DFT results

DFT-r2SCAN predicts that In4Al3Sb7 (space group R3m) (+3% (0001) biaxial strain) has a volume per atom of 34 Å³/atom.
DFT-PBEsol predicts that In2GaS (space group Cmcm) has a volume per atom of 22 Å³/atom.
DFT-HSE06 predicts that Ti3Pd5 (space group P4/mmm) (at 5 GPa) has a volume per atom of 15 Å³/atom.
SCAN+rVV10 gives SiH4 (space group C2/c) a volume per atom of 12 Å³/atom.
DFT-PBEsol predicts that AlGa (space group Cmcm) has a volume per atom of 18 Å³/atom.
DFT-HSE06 gives Ti8Ru3Pd (space group P4/mmm) a volume per atom of 15 Å³/atom.
DFT-r2SCAN gives MoCo2Ni (space group I-4m2) a volume per atom of 12 Å³/atom.
DFT-PBEsol gives LaInOSe2 (space group P4/nmm) a volume per atom of 22 Å³/atom.
As measured, Pd2B (Pnnm) has a volume of 12.47 Å³/atom (diffraction). DFT-PBEsol predicts that Pd2B (space group Pnnm) has a volume per atom of 12 Å³/atom.
DFT-PBEsol predicts that UPt4B (space group P6/mmm) (+1% (11-20) biaxial strain) has a volume per atom of 16 Å³/atom.
r²SCAN+D4 predicts that ordered GaSe0.625S0.375 (space group P3m1) has a volume per atom of 24 Å³/atom.
PET-MAD-S 1.6 (machine-learned potential) gives La4Ir3Zn (space group Pmm2) (under uniaxial strain of +3% in the [100] direction) a volume per atom of 24 Å³/atom.
DFT-PBEsol predicts that TiNb9 (space group P4/mmm) has a volume per atom of 17 Å³/atom.
MACE-MPA-0 (machine-learned potential) gives Ni2C (space group P4_2/mnm) a volume per atom of 9 Å³/atom.
DFT-r2SCAN predicts that ordered ZnTe0.25S0.25Se0.5 (space group Cm) has a volume per atom of 23 Å³/atom.
In the lab, C18H12N4 (P-1) at ambient pressure shows a volume of 11.19 Å³/atom (295 K, diffraction). r²SCAN+D3(BJ) gives C18H12N4 (space group P-1) (at 1.5 GPa) a volume per atom of 10 Å³/atom.
Experimentally, unstrained C5H3I2N (Fmm2) has a volume of 16.30 Å³/atom (148 K, diffraction). HSE06+D3 predicts that C5H3I2N (space group Fmm2) (under uniaxial strain of +1.5% in the [100] direction) has a volume per atom of 17 Å³/atom.
When unstrained Bi2Se3 (Pnma) is measured, the volume is 28.11 Å³/atom (diffraction). DFT-r2SCAN gives orthorhombic Bi2Se3 (space group Pnma) (+1.5% uniaxial strain along [010]) a volume per atom of 30 Å³/atom.
EAM (force field) predicts that AuAg6 (space group R-3m) (at 7.5 GPa) has a volume per atom of 16 Å³/atom.
DFT-HSE06 gives YAg2Ga2 (space group I4/mmm) a volume per atom of 20 Å³/atom.
PET-OMAD-S (machine-learned potential) gives In6GaAs6Sb (space group R3m) a volume per atom of 28 Å³/atom.
PET-OMat-S (machine-learned potential) gives Pu2C3-type Y2C3 (under uniaxial strain of +2.4% in the [001] direction) a volume per atom of 14 Å³/atom.
B1WC gives AgAlSiTe4 (space group I-4) (+0.8% uniaxial strain along [001]) a volume per atom of 30 Å³/atom.
DFT (LDA) gives SiS (space group Cmc2_1) a volume per atom of 21 Å³/atom.
BEEF-vdW predicts that C8H6N2O2Te4 (space group P-1) has a volume per atom of 17 Å³/atom.
Measurements on Si (Fd-3m) find a volume of 20.02 Å³/atom (300 K, diffraction). vdW-DF-cx gives Si-V (unrelaxed symmetry: Cmcm) a volume per atom of 15 Å³/atom.
PET-MAD-S 1.6 (machine-learned potential) gives ZrAg3 (space group P4/nmm) a volume per atom of 19 Å³/atom.
r²SCAN+rVV10 predicts that Zr4Ni5Pt3Sn4 (space group P-43m) has a volume per atom of 16 Å³/atom.
DFT-PBEsol predicts that SmNiRuGe2 (space group I-4m2) has a volume per atom of 17 Å³/atom.
DFT-PBEsol gives ordered Sr0.25Ba0.75Au (space group P3m1) a volume per atom of 38 Å³/atom.
DFT-PBEsol predicts that Ti2Ru4Ni2B (space group I4/mmm) has a volume per atom of 12 Å³/atom.
DFT-PBEsol gives Zr6CN4O (space group C2) (+1.5% (001) biaxial strain) a volume per atom of 12 Å³/atom.